At the r²SCAN+rVV10 level, KNaSr2Ru6As6 in P4mm shows a magnetic moment of 0.00 Bohr magnetons per atom.
At the RPA, on RPBE's structures level, the (010) surface plane of orthorhombic Mg4NbRh4Zn in Cmmm (sites: 2) shows an E_ads^RPA(CO) of -0.18 eV.
According to band alignment in G0W0 (on r²SCAN's bands), the (001) surface plane of triclinic Zr2VW2ReO16 in P-1 has an ionization energy (G0W0) of 9.72 eV and a depth of the G0W0 conduction band minimum below the vacuum level at the most stable surface of 7.29 eV.
At the HSE06 level, monoclinic Na2CaCu2Ge2Se6 in C2 shows a computed minimum direct band gap of 2.41 eV and a bandgap calculated with spin–orbit coupling (SOC) of 2.34 eV.
According to r²SCAN, the (10-11) surface plane of trigonal SrZn2P2 in P-3m1 has an E_vac − E_VBM of 3.74 eV. Measurements on SrZn2P2 (P-3m1) find an ionisation energy of 5 eV (powder, photoelectron yield spectroscopy).
According to HSE06, rhombohedral Cs4Rb8Cu12SbO4(AsO4)7 in R3m has a bandgap calculated with spin–orbit coupling (SOC) of 3.22 eV.
According to r²SCAN, SnWO4 in P21/c has an atomic volume of 14.6 Å³/atom. In the lab, SnWO4 (Pnna) shows a volume of 13.65 Å³/atom (diffraction).
According to HSEsol, monoclinic Pb7Al16CrSe16S16 in P2 has a computed VBM–CBM gap of 2.65 eV.
According to r²SCAN, HfAl8C7 in R3m has a ΔEf of -0.23 eV atom⁻¹.
According to HSE06, monoclinic Sr2Ga2O5 in P2_1/c has a computed minimum direct band gap of 4.53 eV and a bandgap calculated with spin–orbit coupling (SOC) of 4.52 eV.
According to r²SCAN, LiTa5Os4 in C2/m has a bulk modulus B of 253 GPa.
At the r²SCAN level, the (151) surface plane of orthorhombic TiVB3 in Cmcm shows a vacuum work function of 4.22 eV.
According to r²SCAN+rVV10, tetragonal AgMgBeAlSe4 in I-4 has a ΔEf of -0.93 eV atom⁻¹.
At the r²SCAN level, Li13W15N28 in R-3 shows an atomic volume of 9.8 Å³/atom.
According to r²SCAN, cubic ScZr3N in Pm-3m has a bulk modulus B of 128 GPa.
According to r²SCAN+U, orthorhombic Cu(NO3)2 in Cmc2_1 has a bulk modulus B of 21 GPa.
At the an optimally tuned hybrid (PBE-based) level, orthorhombic Al3AsP2 in Cmc2_1 shows a tuned short-range Fock exchange fraction α of 29.5 % and a WF spread Ω for the orbital used to tune the hybrid of 2.78 Å².
At the HSE06 level, YWN3 in Iba2 shows a computed VBM–CBM gap of 2.22 eV.
According to r²SCAN+rVV10, SnGe9 in I-4 has a magnetic moment of 0.00 Bohr magnetons per atom.
According to r²SCAN+rVV10, monoclinic LiCuAl2Se4 in Pc has a ΔEf of -0.98 eV atom⁻¹.
According to r²SCAN, Pb3O4 in P21/c has a bulk modulus B of 21 GPa.
At the HSE06 level, hexagonal CaSnN2 in P6_3/mmc shows a computed minimum direct band gap of 2.77 eV, a bandgap calculated with spin–orbit coupling (SOC) of 2.78 eV, a density of 5.99 g/cm3 and an energy above the lowest-energy combination of other phases of 52 meV per atom. In experiments on CaSnN2 (R-3m), the band gap is 2.3 eV (UV-vis diffuse reflectance).
At the r²SCAN level, trigonal CsSc3Hf2N6 in P-3m1 shows a magnetic moment of 0.00 Bohr magnetons per atom.
At the r²SCAN+rVV10 level, InSeF in C2/m (remark: no self-trapped carrier was found) shows a hole self-trapping energy of 0.00 eV.
According to r²SCAN, Bi4Ge3O12 in I-43d has a ΔEf of -1.60 eV atom⁻¹.
At the HSE06 level, monoclinic Li4Mg4Ge3Se12 in Pc shows a computed minimum direct band gap of 2.78 eV and a bandgap calculated with spin–orbit coupling (SOC) of 2.69 eV.
According to r²SCANh, monoclinic PbCu16Mg8Si7Se24S8 in Cm has a bandgap calculated with spin–orbit coupling (SOC) of 1.16 eV, a density of 4.57 g/cm3 and an energy above the lowest-energy combination of other phases of 24 meV per atom.
At the r²SCAN level, monoclinic Ag2PO3F in C2/c shows a ΔEf of -1.59 eV atom⁻¹.
At the HSE06 level, rhombohedral Co2Ni5Ga4Sb4 in R3m shows a computed VBM–CBM gap of 0.00 eV.
According to HSE06, tetragonal SrZn2Ga2N4 in P4/m has a computed minimum direct band gap of 2.30 eV and a bandgap calculated with spin–orbit coupling (SOC) of 2.30 eV.
According to SCAN, orthorhombic Sr2IrO4 in Cmce has a density of 7.43 g/cm3.
According to r²SCAN+rVV10, orthorhombic CsAg2VSeS3 in Pna2_1 has a density of 4.46 g/cm3, an energy above the lowest-energy combination of other phases of 25 meV per atom and an E_coh per atom of 3.79 eV atom⁻¹.